Formula; Space group; Case; measured; Method; Remark; Result
monoclinic AlNbO4; C2/m; (001) surface, 12.3 Å film; -; PET-OMat-S (machine-learned potential); -; E_surf 0.68 J/m²
cubic rubidium sulphide (111) surface; -; 13.6 Å thick layer; -; r²SCAN; -; "mean nearest-neighbor separation 3.363 Å; extent of the slab's atomic coordinates along the surface normal 11.23 Å; minimum nearest-neighbour distance 3.361 Å"
c-boron phosphide; -; -; formation enthalpy = -115.5 kJ/mol, or -0.5984 eV/atom (298 K, fluorine combustion calorimetry); vdW-DF-C09; doubtful: it includes the strain energy of another functional's geometry; E_f -0.45 eV atom⁻¹
L12 Fe3Pt (111) surface; -; 6.4 Å thick layer; -; GGA-PBE; doubtful: it includes the strain energy of another functional's geometry; E_surf 2.04 J/m²
MgSSe4Zn4; R3m; -; -; GGA-PBEsol; -; hole effective mass (harmonic mean over directions) 0.299 m_0
As3PTa4; C2; Si incorporated on the As sublattice (site 2 of 2), on 1 of 12 sublattice sites; -; r2SCAN+D3(BJ)-ATM; doubtful; ΔE_sub 0.94 eV
Sc2S3; C2/m; (010) surface, 10.9 Å film; -; PET-OMat-S (machine-learned potential); -; E_surf 0.45 J/m²
AlGa2N3 (10-10) surface; P-3m1; 10.3 Å thick layer; -; GGA-PBE; -; E_surf 2.75 J/m²
2H-WS2; P63/mmc; sheet, 3 layers; WS2 (monolayer, P63/mmc): optical gap = 1.97 eV (monolayer, photoluminescence); PBE0@PBE; -; computed bandgap 2.41 eV
Mg2O3Zn (001) surface; C2/m; 5.7 Å thick layer; -; GGA-PBEsol; -; E_vac − E_VBM 5.80 eV
HfTi4Se10; P-3m1; -; -; PBE+D3(BJ); -; N(E) within ~0.4 eV of EF 0.298 states/eV per atom
AsNb2P (010) surface; Imm2; 3.4 Å thick layer; -; GGA-PBE; -; E_vac − E_VBM 4.86 eV